Computed values

At the MACE-MPA-0 (machine-learned potential) level, CaPbTi₂O₆ [I-42m] shows a lowest Γ-point phonon frequency excluding acoustic modes (imaginary reported as negative) of -132.8 1/cm. At the PBE+U level, V₃MnP₄O₁₆ [Pm] shows a magnetization M of 0.42 μ_B/atom. At the PBEsol level, Zr₂Y [R-3m] shows a ρ_calc of 6.071 g/cm^3, an average nearest-neighbor distance ⟨dNN⟩ of 3.151 Å, a cell parameter a of 3.285 Å, a lattice parameter c of 23.83 Å and an average Zr-site bond length (12 nearest neighbors) of 3.250 Å. According to PBEsol, a sheet of Hf2TiS3Se3 (on the lattice of Hf2ZrS3Se3) has an electron affinity of 5.54 eV. According to PBE, a two-dimensional (2D) nanosheet of ZrPtS₄ (uniaxially strained by -0.8% along a shortest lattice vector) has an electron affinity of 5.21 eV. According to PBE, RuCo₅Ni [Cm] (uniaxial [010] strain of +2.4%) has a cell volume per atom of 11.5 Å³ per atom. According to LDA, GaInAsBi [P3m1] has a lowest Γ-point phonon frequency excluding acoustic modes (imaginary reported as negative) of 28.17 1/cm. According to AM05, lithium hydride [Fm-3m] ((001) in-plane biaxial strain of +1%) has a theoretical band gap of 2.68 eV. At the PBEsol level, NbP [P63/mmc] (started as NiAs type) shows a B0 of 200 GPa. Experimentally, NbP (I41md) has a bulk modulus of 207 GPa (synchrotron XRD in a diamond anvil cell). According to PBE, In₄Ga₃As₇ [R3m] (ordered R3m structure with 43% unlike-atom pairs) has a ρ_calc of 5.211 g/cm^3, an average nearest-neighbor distance ⟨dNN⟩ of 2.559 Å, a cell parameter a of 4.249 Å and a lattice parameter c of 72.94 Å. According to PBEsol, rock-salt caesium bromide (at 2 GPa) has a cell parameter a of 6.917 Å, a ρ_calc of 4.271 g/cm^3, an average nearest-neighbor distance ⟨dNN⟩ of 3.459 Å, a minimum first-shell coordination distance d_min of Cs of 3.459 Å, a longest Cs bond length in the first coordination shell of 3.459 Å and a volumetric strain of -11.00 %. When CsBr (phase not stated) at ambient pressure is measured, the density is 4.44 g/cm³ (cubic). When CsBr (β, rock-salt, Fm-3m) at ambient pressure is measured, a = 7.23 Å. At the PBEsol level, Mn2CoNi [Pmmm] (+2.25% biaxial strain in the (100) plane) shows an electronic DOS in a window of about ±0.4 eV centered on the Fermi energy of 1.296 states/eV per atom, a spin polarisation near the Fermi level of -21.39 % and a maximum spin magnetic moment on a single atom of 2.733 μB. At the r2SCAN level, Cu₃Se₂ [Cmm2] ((001) in-plane biaxial strain of -1.2%) shows a cell parameter a of 8.851 Å, a b lattice parameter of 8.852 Å, a lattice parameter c of 4.390 Å, a ρ_calc of 6.731 g/cm^3, an average nearest-neighbor distance ⟨dNN⟩ of 2.437 Å and a minimum first-shell coordination distance d_min of Cu of 2.419 Å. In the lab, unstrained Cu3Se2 (umangite, tetragonal, P-421m) shows a density of 6.604 g/cm³ (298 K, natural mineral). According to PBE, a two-dimensional (2D) nanosheet of ZrTiSe₄ (in-plane εxx = εyy = +1.6%) has a lowest Γ-point phonon frequency excluding acoustic modes (imaginary reported as negative) of -96.06 1/cm. According to PBEsol, CdZnSi [P-6m2] (at 8 GPa) has an electronic DOS in a window of about ±0.2 eV centered on the Fermi energy of 0.336 states/eV per atom. At the PBE+D3(BJ) level, TaMoS4 [P-6m2] (+2% biaxial strain in the (0001) plane) shows an electronic DOS in a window of about ±0.2 eV centered on the Fermi energy of 0.400 states/eV per atom, an elastic strain energy of 11.13 meV per atom and an average of the two in-plane principal stresses (tension taken as positive) of 5.045 GPa. At the PBE level, Sr₂RuSnO₆ [I4/m] ((100) in-plane biaxial strain of -0.5%) (remark: not the ground state) shows an electronic DOS in a window of about ±0.2 eV centered on the Fermi energy of 0.413 states/eV per atom, a spin polarisation near the Fermi level of -99.75 %, a maximum spin magnetic moment on a single atom of 1.411 μB, an elastic strain energy of 0.566 meV per atom and an average of the two in-plane principal stresses (tension taken as positive) of -1.303 GPa. At the r2SCAN level, a two-dimensional (2D) nanosheet of Ga₂TeSe (uniaxially strained in-plane by +1%, normal to a shortest lattice vector) shows a lowest Γ-point phonon frequency excluding acoustic modes (imaginary reported as negative) of 45.87 1/cm. According to PW91, δ2-molybdenum mononitride (uniaxial strain ∥ [1-100]: +1.5%, transverse dimensions constant) has a theoretical band gap of 0.00 eV. As measured, unstrained MoN (P63mc) has a band gap of 0 eV (a metal, no gap). At the PBE level, LiAgGeS₃ [P2₁] shows a minimum first-shell coordination distance d_min of Li of 2.417 Å and a longest Li bond length in the first coordination shell of 2.531 Å. At the SevenNet-l3i5 (machine-learned potential) level, Li₂VSe₂ [P-4m2] (strained +6.75% in shear between [001] and [100]) shows an elastic strain energy of 3.830 meV per atom and a shear stress τ of 0.871 GPa. At the MS2 level, a two-dimensional (2D) nanosheet of Sn₂SSe shows an ionization energy of 4.56 eV. At the r2SCAN level, Be₂Ir₄GaAl [R-3m] ((0001) in-plane biaxial strain of -1.6%) shows a cell parameter a of 4.052 Å, a lattice parameter c of 20.50 Å, a ρ_calc of 15.10 g/cm^3, an average nearest-neighbor distance ⟨dNN⟩ of 2.484 Å, a minimum first-shell coordination distance d_min of Al of 2.492 Å and a longest Al bond length in the first coordination shell of 2.537 Å. According to PET-OMat-S+D3(BJ) (machine-learned potential), GaAlSb₂ [P3m1] (uniaxial [1-100] strain of +0.5%) has a cell volume per atom of 29.1 Å³ per atom.